DFT (PBE) predicts that Zr2Hf4C3N3 in Cm, #8 (biaxially strained by +1.2% in the (010) plane) has an electronic density of states near the Fermi level (within about 0.4 eV) of 0.237 states/eV per atom, an E_strain of 5.774 meV/atom and an avg. in-plane stress (+ = tension) of 6.052 GPa.
RPBE predicts that ordered In0.75Al0.25N in Cm, #8 (biaxially strained by -1.5% in the (001) plane) has a volume per atom of 14.8 A^3/atom.
DFT (PBE) gives zinc-blende GaAs in F-43m (-1.2% biaxial strain in the (110) plane) (remark: doubtful: the gap is so narrow that the bands may be inverted) a hole effective mass (harmonic mean over directions) of 0.068 m_e. As measured, unstrained GaAs (F-43m) has a hole mass of 0.45 m_e (300 K).
CHGNet 0.3.0+D3(BJ) (machine-learned potential) gives Ba2Si in Fm-3m, #225 (biaxially strained by +0.75% in the (001) plane) a volume per atom of 40.4 A^3/atom.
DFT (PBE) gives SnSi9 in R3m (+1.5% shear strain between [11-20] and [0001]) an avg. NN distance r_NN of 2.382 Å, a shortest center-to-vertex distance in the Si coordination polyhedron of 2.349 Å and a d_max from Si to its first coordination shell of 2.612 Å.
rSCAN predicts that TiNbSi4 in P21/m has a calculated electronic band gap of 0.00 eV.
r2SCAN meta-GGA predicts that TaScH2 in Pmmm, #47 has an electronic density of states near the Fermi level (within about 0.2 eV) of 0.299 states/eV per atom.
DFT (PBEsol) gives AgPO3 in R-3c, #167 a volume per atom of 9.1 A^3/atom. In experiments on AgPO3 (P21/c), the volume is 13.24 Å³/atom (293 K, diffraction).